Calculated properties

hexagonal Hf4O2AsTe [No. 187] was studied in optB88-vdW, where its volume equals 17 Å³ per atom. trigonal ordered Cd0.5Zn0.5Te [No. 156] was studied in LDA, where its volume equals 29 Å³ per atom. Within rVV10, rhombohedral Fe2BiNbO6 [No. 146] is found to have a volume of 12 Å³ per atom. Within HSE06, hexagonal SrAuSb [No. 187] ([11-20] axis strained uniaxially by -1.6%) is found to have a volume of 28 Å³ per atom. Experimentally, unstrained SrAuSb (P63/mmc) has a volume of 27.40 Å³/atom (diffraction). orthorhombic CdMg2STe2 [No. 21] was studied in SOGGA, where its volume equals 26 Å³ per atom. tetragonal CdGa2Se4 [No. 111] was studied in r2SCAN, where its volume equals 26 Å³ per atom. Experiment gives CdGa2Se4 (I-4) a volume of 25.28 Å³/atom (diffraction). La4Cu3Ge [Pmm2] (+2.4% biaxial strain in the (001) plane) was studied in r2SCAN, where its volume equals 26 Å³ per atom. orthorhombic PbTi2O5 [No. 59] (under an applied pressure of 6 GPa) was studied in PET-MAD-S 1.6+D3(BJ) (machine-learned potential), where its volume equals 11 Å³ per atom. orthorhombic Ca3CdO4 [No. 47] ((001) plane strained biaxially by -0.5%) was studied in r2SCAN, where its volume equals 13 Å³ per atom. Within PET-MAD-S 1.6+D3(BJ) (machine-learned potential), trigonal InGa2P3 [No. 156] ((0001) plane strained biaxially by +1.6%) is found to have a volume of 22 Å³ per atom. Within rVV10, SnIn2S2Te2 [R3m] is found to have a volume of 28 Å³ per atom. monoclinic ordered LaInSe2.5S0.5 [No. 8] was studied in rVV10, where its volume equals 31 Å³ per atom. Within LDA, orthorhombic CuPbSeTe [No. 31] is found to have a volume of 26 Å³ per atom. orthorhombic SrLaSi2 [No. 63] was studied in r2SCAN+D3(BJ), where its volume equals 27 Å³ per atom. triclinic H3S2 [No. 1] was studied in r2SCAN+rVV10, where its volume equals 15 Å³ per atom. Within vdW-DF-cx, tetragonal AgZn2GaO4 [No. 121] is found to have a volume of 13 Å³ per atom. rhombohedral NaS [No. 160] was studied in PBEsol, where its volume equals 22 Å³ per atom. Measurements on NaS (R-3m) find a volume of 26.23 Å³/atom (diffraction). rhombohedral Yb6NbO12 [No. 148] was studied in MACE-MPA-0 (machine-learned potential), where its volume equals 13 Å³ per atom. TiPd3Zn2 [P4/mmm] was studied in MACE-MPA-0 (machine-learned potential), where its volume equals 15 Å³ per atom. tetragonal In2SnSe [No. 122] was studied in PBEsol, where its volume equals 33 Å³ per atom. Within MACE-MPA-0+D3(BJ) (machine-learned potential), monoclinic Sb2O2Se [No. 11] is found to have a volume of 21 Å³ per atom. cubic Zr6GaSb [No. 200] was studied in LAK, where its volume equals 23 Å³ per atom. trigonal KLiPtF6 [No. 149] was studied in r2SCAN+SOC, where its volume equals 15 Å³ per atom. Within PET-MAD-S 1.6 (machine-learned potential), PdCu [C2/m] is found to have a volume of 13 Å³ per atom. Measurements on PdCu (Pm-3m) find a volume of 13.34 Å³/atom (diffraction). HfO2 [P42/nmc] was studied in SCAN+rVV10, where its volume equals 11 Å³ per atom. In experiments on HfO2 (P21/c), the volume is 11.53 Å³/atom (diffraction). triclinic Ag2HgCl3I [No. 1] was studied in LDA, where its volume equals 28 Å³ per atom. Within GFN1-xTB (tight binding), orthorhombic ordered In0.5Ga0.5P [No. 65] (under an applied pressure of 1.5 GPa) is found to have a volume of 25 Å³ per atom. tetragonal Ca4Bi2O [No. 139] was studied in optB88-vdW, where its volume equals 27 Å³ per atom. cubic Rb3TeH [No. 221] was studied in PBEsol, where its volume equals 34 Å³ per atom. Within GFN1-xTB (tight binding), tetragonal ordered Ta0.125Nb0.875 [No. 123] is found to have a volume of 19 Å³ per atom. Within r2SCAN, K4IBrCl2F4 [Amm2] (-1.5% biaxial strain in the (001) plane) is found to have a volume of 24 Å³ per atom. Rb2PdH4 [P42/mnm] was studied in r2SCAN, where its volume equals 21 Å³ per atom. Measurements on it find a volume of 20.60 Å³/atom (diffraction).